According to r²SCAN, Sr3Ti2VN6 (P4/nmm, No. 129) has a mean atomic volume of 14.3 A^3/atom. According to r2SCAN+U, ZnSc2GeO6 (P2_1/c, No. 14) has a mean atomic volume of 11.0 A^3/atom. According to r2SCAN+rVV10, InGaS3 (P6_1, No. 169) has a mean atomic volume of 23.3 A^3/atom. At the r2SCAN+rVV10 level, CaSiAs2S6 (C2) shows a mean atomic volume of 25.7 A^3/atom. According to r²SCAN, KSnN (P63mc) has a mean atomic volume of 20.6 A^3/atom. According to r2SCAN+rVV10, Mo3Te5 (P-1) has a mean atomic volume of 25.6 A^3/atom. According to r2SCAN+rVV10, TiMo2Te4 (P-1) has a mean atomic volume of 23.5 A^3/atom. At the r2SCAN+rVV10 level, Mn2InTiTe5 (P4/mmm, No. 123) shows a mean atomic volume of 27.7 A^3/atom. According to r²SCAN, Fe3IrCd (P4/nmm) has a mean atomic volume of 14.1 A^3/atom. According to r²SCAN, FeCo2Pd2Pt (Cmmm, No. 65) has a mean atomic volume of 13.5 A^3/atom. At the r2SCAN+rVV10 level, BiSnGeO5 (P1, No. 1) shows a mean atomic volume of 12.5 A^3/atom. At the r2SCAN+rVV10 level, orthorhombic MnP shows a mean atomic volume of 12.2 A^3/atom. In experiments on it, the volume is 12.34 Å³/atom (diffraction). According to r²SCAN, YTi3N5 (P-1, No. 2) has a mean atomic volume of 12.1 A^3/atom. According to r²SCAN, Lu3InO (Pm-3m, No. 221) has a mean atomic volume of 19.9 A^3/atom. According to r²SCAN, GdGaO2 (R-3m) has a mean atomic volume of 16.0 A^3/atom. At the r²SCAN level, rock-salt TiN (Fm-3m) shows a mean atomic volume of 9.5 A^3/atom. Measurements on it find a volume of 9.49 Å³/atom (diffraction).